We ran HSE03 on yttrium diboride (YB2) (I4/mmm, no. 139) (using the YC2 cell parameters) and found that its calculated electronic band gap is 0.00 eV. When unstrained YB2 (P6/mmm) is measured, the band gap is 0 eV (metallic, no gap).
When copper(I) nitride (Cu3N) (P6_322, no. 182) is calculated with DFT (PBEsol), the lowest optical phonon frequency at Γ (imaginary shown as negative) is -47.75 cm-1.
We ran PET-OMat-S (machine-learned potential) on YInW2O8 (P-3m1) and found that its bulk modulus B_0 is 28 GPa.
When TaCoGe (P4/nmm, no. 129) is calculated with DFT (PBEsol) (remark: without LO-TO splitting), the highest optical phonon frequency at Γ is 322 cm-1.
When Mg3Sc6Hf2Ti (Cmmm, no. 65) is calculated with hybrid DFT (HSE06), the E_f is -0.02 eV per atom.
When ordered Mg0.25Cd0.75Te (P-43m, no. 215) is calculated with DFT-LDA, the volume is 33.1 Å^3/atom.
When Al3InGa2As2P4 (C2, no. 5) is calculated with PET-OMAD-S (machine-learned potential), the Voigt–Reuss–Hill shear modulus is 37.64 GPa, the VRH-averaged elastic modulus E is 96.45 GPa, the largest normal-mode wavenumber at the simulation cell's Brillouin-zone center is 420.1 cm-1, the mixing energy relative to In2GaAsP2 and Al2GaAsP2 in the I-4m2 structure is 2.238 meV atom⁻¹, the Poisson's ratio (Voigt–Reuss–Hill average) is 0.281 and the Vickers hardness (empirical model) is 5.684 GPa.
When lead dioxide (PbO2) (C2/m, no. 12) (external pressure of 6 GPa) is calculated with DFT (r2SCAN) (remark: doubtful: the gap is so narrow that the bands may be crossed or inverted), the calculated lowest direct bandgap is 0.088 eV.
When tantalum digermanide (TaGe2) (P4/nmm, no. 129) is calculated with rSCAN, the volume is 16.9 Å^3/atom. In the lab, TaGe2 (P6222) shows a volume of 15.79 Å³/atom (diffraction).
We ran PET-OMat-S (machine-learned potential) on ordered LaAl0.5Ga0.5O3 (R-3, no. 148) (remark: without LO-TO splitting) and found that its highest optical phonon frequency at Γ is 695 cm-1.
When Ba3MgO4 (Pm-3m, no. 221) is calculated with DFT (PBEsol), the transverse sound velocity v_t of the polycrystalline aggregate is 2.763 km s⁻¹ and the θ_D from the mean sound velocity is 345.4 K.
We ran PET-OMAD-S (machine-learned potential) on ZnAg5 (P4/mmm, no. 123) and found that its Voigt–Reuss–Hill shear modulus is 38.66 GPa, its VRH-averaged elastic modulus E is 104.1 GPa, its second-order elastic constant C11 is 173.5 GPa, its second-order elastic constant C12 is 68.88 GPa, its second-order elastic constant C13 is 98.71 GPa and its second-order elastic constant C33 is 138.8 GPa.